Simulation summary

Within DFT-PBEsol, cubic AlRh7 [Fm-3m] is found to have a unit-cell edge length a of 7.552 Å, a density of 11.53 g/cm³ and a mean nearest-neighbour distance of 2.670 Å.
tetragonal Ru5Co4 [I4/mmm] (-1% uniaxial strain along [110]) was studied in DFT-r2SCAN, where its unit-cell edge length a equals 7.684 Å, its cell length c equals 3.674 Å, its density equals 11.35 g/cm³, its mean nearest-neighbour distance equals 2.531 Å, its shortest bond length from Co to its first coordination sphere equals 2.513 Å and its longest Co–X distance (X = first-shell neighbor) equals 2.600 Å.
monoclinic Co3WTa [Cc] was studied in DFT-PBEsol, where its unit-cell edge length a equals 5.233 Å, its cell parameter along the b axis equals 8.206 Å, its cell length c equals 6.418 Å, its density equals 14.28 g/cm³, its mean nearest-neighbour distance equals 2.371 Å and its β angle of the conventional unit cell equals 113.9 °.
tetragonal GaIn2P2As [I4mm] was studied in DFT-r2SCAN, where its unit-cell edge length a equals 3.865 Å, its cell length c equals 16.34 Å, its density equals 5.937 g/cm³ and its mean nearest-neighbour distance equals 2.641 Å.
RuCo4Al5 [P4/mmm] was studied in DFT-r2SCAN, where its unit-cell edge length a equals 2.863 Å, its cell length c equals 14.28 Å, its density equals 6.691 g/cm³ and its mean nearest-neighbour distance equals 2.467 Å.
Within DFT-r2SCAN, monoclinic Sn3Ba4Ge9 [Cm] (+1.6% uniaxial strain along [001]) is found to have a unit-cell edge length a of 11.58 Å, a cell parameter along the b axis of 11.32 Å, a cell length c of 8.741 Å, a density of 6.025 g/cm³, a mean nearest-neighbour distance of 2.825 Å and a shortest bond length from Ba to its first coordination sphere of 3.375 Å.
perovskite strontium ferrate(IV) was studied in DFT-r2SCAN, where its unit-cell edge length a equals 3.834 Å, its density equals 5.641 g/cm³, its mean nearest-neighbour distance equals 2.076 Å, its shortest bond length from Fe to its first coordination sphere equals 1.917 Å and its longest Fe–X distance (X = first-shell neighbor) equals 1.917 Å. Measurements on it find a = 3.85 Å (perovskite) and a density of 5.488 g/cm³ (perovskite, from unit-cell volume).
Within DFT-r2SCAN, orthorhombic calcium scandate [Pnma] (+4.5% uniaxial strain along [010]) is found to have a unit-cell edge length a of 9.359 Å, a cell parameter along the b axis of 3.289 Å, a cell length c of 11.00 Å, a density of 3.804 g/cm³, a mean nearest-neighbour distance of 2.143 Å and a shortest bond length from Ca to its first coordination sphere of 2.455 Å. When CaSc2O4 (Pnma) is measured, a = 9.65, b = 3.16, c = 11.2 Å (diffraction, on the paper's own axes). When unstrained CaSc2O4 (Pnma) is measured, the density is 3.89 g/cm³.